First-principles data

In2PN in P3m1; MACE-MPA-0 (machine-learned potential) (remark: without LO-TO splitting); ω_max(Γ) 473 cm^-1
ordered Hg0.5Zn0.5Te in P3m1, using the CdZnTe2 cell parameters; PET-OMat-S+D3(BJ) (machine-learned potential) (remark: without LO-TO splitting); ω_max(Γ) 177 cm^-1
TlBiTe2 in R-3m; r²SCAN (remark: without LO-TO splitting); ω_max(Γ) 111 cm^-1
Cr3Si-type Nb3Sb; GGA-PBE (remark: without LO-TO splitting); ω_max(Γ) 232 cm^-1; vs measured: highest zone-centre phonon = 264.6 cm⁻¹ (single crystal, 33 K, Raman scattering)
Au3Ag3Sb2 in P-6m2; PET-OMat-S (machine-learned potential) (remark: without LO-TO splitting); ω_max(Γ) 133 cm^-1
Pb2HfTiO6 in P4mm, (100)-plane biaxial strain: -1.5%; GGA-PBE (remark: without LO-TO splitting); ω_max(Γ) 762 cm^-1
CoNiF4 in Cmmm; GGA-PBE (remark: without LO-TO splitting); ω_max(Γ) 461 cm^-1
ordered Ta0.5Nb0.5C in R-3m; PET-OMat-S (machine-learned potential) (remark: without LO-TO splitting); ω_max(Γ) 653 cm^-1
scheelite-type NaO4I in I4_1/a, (001)-plane biaxial strain: -3%; GGA-PBE (remark: without LO-TO splitting); ω_max(Γ) 805 cm^-1; vs measured: unstrained NaO4I (I41/a): highest zone-centre phonon = 847.3 cm⁻¹ (powder, 293 K, Raman)
Na4Mg2SeS3 in Fmm2, +3% uniaxial strain along [010]; GGA-PBEsol (remark: without LO-TO splitting); ω_max(Γ) 324 cm^-1
InTaS2Se2 in Pm, -0.5% biaxial strain in the (100) plane; PBE+D3(BJ) (remark: without LO-TO splitting); ω_max(Γ) 330 cm^-1
ordered AlSb0.5As0.5 in P-4m2; RPBE (remark: without LO-TO splitting); ω_max(Γ) 344 cm^-1